When VAlO3 [R-3] is calculated with r²SCAN, the energy of formation is -2.94 eV/atom. We ran GGA-PBEsol on Ga2V6C [Immm] (remark: without LO-TO splitting) and found that its top optical phonon is 762 cm-1. We ran evGW0@r²SCAN on HfO2 [Pca21] (-4.5% uniaxial strain along [001], other dimensions held) and found that its calculated smallest direct gap is 6.487 eV. Experiment gives unstrained HfO2 (monoclinic, P21/c) a smallest direct gap of 5.61 eV (powder, 300 K, diffuse reflectance). When NbAu3 [P4/mmm] is calculated with r²SCAN, the density of states within about 0.2 eV of the Fermi level is 0.545 states/eV per atom and the mean Fermi velocity is 6.201 10⁵ m/s.